trigonal O₆Pd₂RaSr in P3m1, no. 156 / r2SCAN meta-GGA (remark: doubtful: the cell and its end members may not have kept one structure) / ΔE_mix vs. P63mc RaPdO₃ and P63mc SrPdO₃: 17.37 meV atom⁻¹
tetragonal Cu₄Ni in I4/m, no. 87 / AM05 / DOS within ~0.2 eV of EF: 0.422 states/eV per atom
cubic AuLiMgZr in F4̄3m, no. 216 / HSE06 hybrid DFT / theoretical E_gap: 0.6 eV
trigonal Al₃As₂P in P3m1, no. 156, +2% uniaxial strain along [1-100], other dimensions held / HSE06 hybrid DFT / theoretical minimum vertical band gap: 2.836 eV
hexagonal Au₅Ta in P6̄2m, no. 189 / r2SCAN meta-GGA / unit-cell edge length a: 4.961 Å / lattice constant c: 4.878 Å / mass per unit volume: 18.62 g cm⁻³ / mean nearest-neighbor separation: 2.806 Å
monoclinic Be₂F₃H in C2, no. 5 / DFT (PBEsol) / reciprocal of the direction-averaged inverse hole effective mass: 1.871 m_0 / G_Hill: 15.88 GPa / modulus of elasticity (Hill average): 34.38 GPa / highest zone-center phonon frequency of the computed cell: 1969 cm-1 / ΔE_mix vs. I4̄2d BeH₂ and I4̄2d BeF₂: 32.00 meV atom⁻¹ / νH: 0.083
zincblende AlAs in F4̄3m, no. 216, -1% biaxial strain in the (111) plane / GFN1-xTB (tight binding) / strain-induced change in total energy: 1.818 meV atom⁻¹ / ⟨σ∥⟩ (tension positive): -1.354 GPa
HfAgNiCu in Pmmm, on the lattice of HfRhNiCu / LDA (VWN) / net magnetic moment μ: 0.0 Bohr magnetons per atom
Ta2W3Mn in R-3m / DFT (PBEsol) / lowest ω_opt(Γ) (< 0 if imaginary): 113.9 cm-1
rhombohedral Al₅As₃N₂ in R3m, no. 160, at 3 GPa / PET-OMat-S (machine-learned potential) / volume: 17 A^3/atom
fergusonite LaNbO₄ in C2/c, no. 15 / RS-DDH / theoretical E_gap: 5.9 eV; vs measured: optical gap = 4.35 eV (from a fit that allows for excitons, at an unstated temperature, by diffuse reflectance, on a powder)
hexagonal CsLaO₂ in P6₃/mmc, no. 194 / r2SCAN+D4 / lowest ω_opt(Γ) (< 0 if imaginary): 34.00 cm-1 / direction-averaged optical dielectric constant: 3.857 / directionally averaged long-wavelength refractive index: 1.964 / birefringence Δn (ne − no): -0.079
HfNbAsP in P63mc / DFT (PBEsol) / lowest ω_opt(Γ) (< 0 if imaginary): 87.74 cm-1
orthorhombic In₃Nb in Fmmm, no. 69 / WC / DOS within ~0.4 eV of EF: 0.318 states/eV per atom
tetragonal AlHfZr₂ in I4/mmm, no. 139 / rev-vdW-DF2 / ΔHf: -0.3 eV atom⁻¹
tetragonal Ag₂Cu in I4/mcm, no. 140 / vdW-DF-C09 / volume: 15 A^3/atom
rhombohedral BSe in R3m, no. 160 / vdW-DF-cx / volume: 16 A^3/atom
tetragonal AgTeTl in P4/nmm, no. 129 / DFT-LDA (remark: doubtful: it includes the strain energy of another functional's geometry) / energy relative to the Pnma phase: 20.82 meV atom⁻¹
ZrSi2 in Cmcm / r2SCAN meta-GGA / theoretical E_gap: 0.0 eV; vs measured: band gap = 0 eV (metallic, no gap)
cubic Nb₃Rh in Pm3̄n, no. 223, +1% biaxial strain in the (111) plane / MS1 / DOS within ~0.2 eV of EF: 0.679 states/eV per atom / strain-induced change in total energy: 2.728 meV atom⁻¹ / ⟨σ∥⟩ (tension positive): 2.872 GPa
cubic AgF₆P in Fm3̄m, no. 225 / DFT-LDA / theoretical minimum vertical band gap: 2.821 eV
orthorhombic Hg₃S₄Zn in Amm2, no. 38 / HISS / theoretical minimum vertical band gap: 1.454 eV
cubic Br₆Rb₂Ru in Fm3̄m, no. 225 / DFT (PBEsol) / elastic stiffness constant C44: 8.79 GPa / largest local magnetic moment (spin contribution): 1.332 μ_B / νH: 0.300 / aggregate compressional wave velocity VP: 2.246 km/s / transverse wave speed cT in a polycrystalline solid: 1.202 km/s / Debye temperature (elastic): 128.1 K
cubic LiRhSbY in F4̄3m, no. 216 / mBEEF / volume: 18 A^3/atom